First-principles data

At the PBEsol level, AlBiFe2O6 (R3) shows a direction-averaged hole mass m_h (harmonic mean) of 1.672 m_0 and a highest spin magnetic moment among all atomic sites of 3.642 Bohr magnetons.
At the HSE06@PBE level, Hf5SiN8 (F-43m) shows a calculated lowest direct bandgap of 2.292 eV.
According to PBE, BePb4S4Se (Cm) (remark: doubtful) has a direction-averaged hole mass m_h (harmonic mean) of 0.746 m_0.
According to TPSS, delta′-NbN (P6_3/mmc) (+1.6% biaxial strain parallel to (0001)) has an electronic DOS in a window of about ±0.2 eV centered on the Fermi energy of 0.207 states/eV per atom and a mean Fermi speed of 4.822 10⁵ m/s.
At the PET-OMat-S (machine-learned potential) level, Hg6SSe5 (P3m1) shows a C44 of 13.15 GPa, a ν_VRH of 0.340, a v_L (polycrystal) of 2.864 km s⁻¹, a polycrystalline transverse sound velocity of 1.410 km s⁻¹ and a Debye temperature (elastic) of 151.4 K.
According to PBE0, SnSi5C6 (P3m1) has a calculated E_gap of 2.34 eV.
According to PET-OMAD-S (machine-learned potential), cubic SrTiO3 (Pm-3m) (+2% uniaxial strain along [001]) has an elastic strain energy of 3.853 meV atom⁻¹ and a tension-positive uniaxial stress of 5.155 GPa.
In the lab, VC (Fm-3m) shows a shear modulus of 157 GPa (298 K), a Young's modulus of 434 GPa (B1) and a Poisson's ratio of 0.22 (cubic). According to PET-MAD-S 1.6 (machine-learned potential), rock-salt VC (Fm-3m) has a G_Hill of 173.7 GPa, a Young's modulus E in the Hill approximation of 422.3 GPa, a C11 of 576.9 GPa, a C12 of 83.02 GPa, a C44 of 136.8 GPa and a ν_VRH of 0.216.
According to r2SCAN, CSi2 (P3m1) has a bulk modulus of 148 GPa.
According to MS2, HgMg5Se2Te4 (P3m1) has a calculated E_gap of 0.97 eV.
According to HSE06@PBE, Al2GaAs3 (P3m1) (+1.5% biaxial strain in (0001), no Poisson relaxation) has a calculated E_gap of 1.57 eV.
According to LDA, PbSiSb2 (R3m) (at 4 GPa) has a mean Fermi speed of 9.246 10⁵ m/s.
According to rigid-ion Morse (force field), Fe2O3 (R-3c) (+3% biaxial strain in the (0001) plane, other dimensions held) has an elastic strain energy of 27.39 meV atom⁻¹ and a mean in-plane stress σ_∥ (positive = tensile) of 14.47 GPa.
According to PBE, Co3Cu9Y2As7 (P-6) has a net magnetization of 0.00 μB per atom.
According to PBE, Ni2CoGe6 (I4/mmm) (+0.5% biaxial strain parallel to (001)) has an out-of-plane strain normal to (001) of -0.566 %.
According to PBEsol, Si2GeSn (R3m) (ε_[1-100] = +0.8%, uniaxial) (remark: without LO-TO splitting) has a highest phonon wavenumber at q = 0 (without LO–TO splitting) of 381 cm⁻¹.
At the PBEsol level, IrTaO4 (Cmmm) (remark: doubtful: it includes the strain energy of another functional's geometry) shows a formation enthalpy of -1.83 eV atom⁻¹.
In the lab, unstrained AlLiO2 (γ, P41212) shows a = 5.169, c = 6.267 Å and a density of 2.605 g/cm³. According to PBEsol, γ-AlLiO2 (+1% biaxial strain parallel to (001)) has a unit cell dimension a of 5.225 angstrom, a lattice constant c of 6.215 angstrom, a theoretical density of 2.581 g/cc, an average distance from each atom to its closest neighbor of 1.810 angstrom, a shortest Al nearest-neighbour distance of 1.765 angstrom and a maximum distance from Al to its first-shell neighbors of 1.779 angstrom.
According to r2SCAN, MoWTa2P4 (P3m1) has an atomic volume of 15.1 Å^3/atom.
According to PET-OMat-S (machine-learned potential), Li2FeCuO4 (I-4m2) (-1.5% uniaxial strain along [001], other dimensions held) has an elastic strain energy of 1.175 meV atom⁻¹ and a tension-positive uniaxial stress of -2.829 GPa.
As measured, Mo5B2Si (I4/mcm) at ambient pressure has a band gap of 0 eV (a metal, no gap). At the PBEsol level, Mo5B2Si (I4/mcm) (at 2.5 GPa) shows a calculated E_gap of 0.00 eV.
At the rev-vdW-DF2 level, CaGeCl4 (P4/nmm) shows an atomic volume of 24.0 Å^3/atom.
As measured, ThO2 (Fm-3m) has a volume of 14.57 Å³/atom (diffraction). According to LAK, cubic ThO2 has an atomic volume of 15.1 Å^3/atom.
According to HSE06@PBE, Sn4S3Se5 (Cm) (-4.5% biaxial strain parallel to (010)) has a calculated E_gap of 0.70 eV.
In experiments on Cu5Y (P6/mmm), a = 5.005, c = 4.097 Å (diffraction). At the PBEsol level, CaCu5-type Cu5Y shows a unit cell dimension a of 4.965 angstrom, a lattice constant c of 4.013 angstrom, a theoretical density of 7.883 g/cc and an average distance from each atom to its closest neighbor of 2.533 angstrom.
According to HSE06@PBE, a two-dimensional structure of MoW2S5Se (uniaxial strain of +1% parallel to the shortest primitive vector) has a calculated E_gap of 2.23 eV.
At the PBE level, rutile SnO2 (P42/mnm) shows a direction-averaged hole mass m_h (harmonic mean) of 1.464 m_0.
At the PBEsol level, InHg2AgY4 (R-3m) (shear strain of +1.12% between the [0001] and [11-20] directions) shows an electronic DOS in a window of about ±0.2 eV centered on the Fermi energy of 1.042 states/eV per atom, an elastic strain energy of 0.246 meV atom⁻¹ and a shear stress σ_s of 0.279 GPa.
At the MACE-MPA-0+D3(BJ) (machine-learned potential) level, Sc4ZnMgO8 (F-43m) (remark: without LO-TO splitting) shows a highest phonon wavenumber at q = 0 (without LO–TO splitting) of 604 cm⁻¹.
At the r2SCAN level, NaInO (P4/mmm) shows an electronic DOS in a window of about ±0.2 eV centered on the Fermi energy of 0.197 states/eV per atom and a mean Fermi speed of 6.632 10⁵ m/s.
According to EAM (force field), AuBe5-type Ni5Zr (F-43m) (+1.2% biaxial strain parallel to (111)) has an elastic strain energy of 2.812 meV atom⁻¹ and a mean in-plane stress σ_∥ (positive = tensile) of 3.068 GPa.
According to revPBE, Sc3GaN4 (P-43m) (remark: without LO-TO splitting) has a highest phonon wavenumber at q = 0 (without LO–TO splitting) of 607 cm⁻¹.